According to vdW-DF, CdZnBe6O8 (Imm2, orthorhombic) has a mean atomic volume of 9 Å3/atom.
At the PBE+D3 level, Ga2In2AsP3 (Pm, monoclinic) shows a mean atomic volume of 24 Å3/atom.
According to GGA-PBEsol, TaWGeSi3 (P4mm, tetragonal) has a mean atomic volume of 14 Å3/atom.
According to GGA-PBE, HfRhSi (P-62m) has a mean atomic volume of 16 Å3/atom.
At the GGA-PBEsol level, HfZrO4 (I41/a) shows a mean atomic volume of 11 Å3/atom.
At the PBE+D3(BJ) level, Zn6Ga2AlBN8 (P1) shows a mean atomic volume of 13 Å3/atom.
According to PET-MAD-S 1.6 (machine-learned potential), CuPt-ordered GaInSb2 has a mean atomic volume of 32 Å3/atom.
At the PET-MAD-S 1.6 (machine-learned potential) level, PtZrS4 (Imma, orthorhombic) shows a mean atomic volume of 22 Å3/atom.
At the r²SCAN+rVV10 level, ThCoSi3 (I4mm) shows a mean atomic volume of 16 Å3/atom.
At the r²SCAN level, wurtzite gallium(III) antimonide (P6_3mc, hexagonal) shows a mean atomic volume of 29 Å3/atom.
According to MACE-MPA-0 (machine-learned potential), SiAsPO7 (P2_1, monoclinic) has a mean atomic volume of 11 Å3/atom.
At the PBE+D3(BJ) level, VLuAs2Cl2 (Pm, monoclinic) shows a mean atomic volume of 23 Å3/atom.
At the GGA-PBE level, VTaMoNbS8 (Pmmm, orthorhombic) shows a mean atomic volume of 19 Å3/atom.
At the MACE-MPA-0 (machine-learned potential) level, NbTaC2 (P-6m2, hexagonal) shows a mean atomic volume of 13 Å3/atom.
According to PET-OMAD-S (machine-learned potential), SnGe5C6 (Cm, monoclinic) has a mean atomic volume of 13 Å3/atom.
According to rigid-ion Morse (force field), SnGeSi2O8 (Pm, monoclinic) has a mean atomic volume of 9 Å3/atom.
At the GGA-PBEsol level, PbMgS2 (Pmmn, orthorhombic) shows a mean atomic volume of 22 Å3/atom.
According to GGA-PBEsol, Hg2ZnMgTe4 (I-4, tetragonal) has a mean atomic volume of 32 Å3/atom.
According to GGA-PBEsol, NbTaLi2O6 (I4mm, tetragonal) has a mean atomic volume of 12 Å3/atom.
At the r²SCAN level, W2CuLi2O8 (P-1, triclinic) shows a mean atomic volume of 11 Å3/atom. As measured, it has a volume of 10.64 Å³/atom (diffraction).
At the GFN1-xTB (tight binding) level, germanium-I shows a mean atomic volume of 24 Å3/atom. Measurements on it find a volume of 22.63 Å³/atom (298 K, diffraction).
According to GGA-PBEsol, AuCu3-type ScIn3 (Pm-3m) has a mean atomic volume of 22 Å3/atom. In the lab, it shows a volume of 22.18 Å³/atom (diffraction).
According to GFN1-xTB (tight binding), AlGaP2 (Pmn2_1, orthorhombic) has a mean atomic volume of 22 Å3/atom.
At the r²SCAN level, Al2GaScN4 (Pm, monoclinic) shows a mean atomic volume of 12 Å3/atom.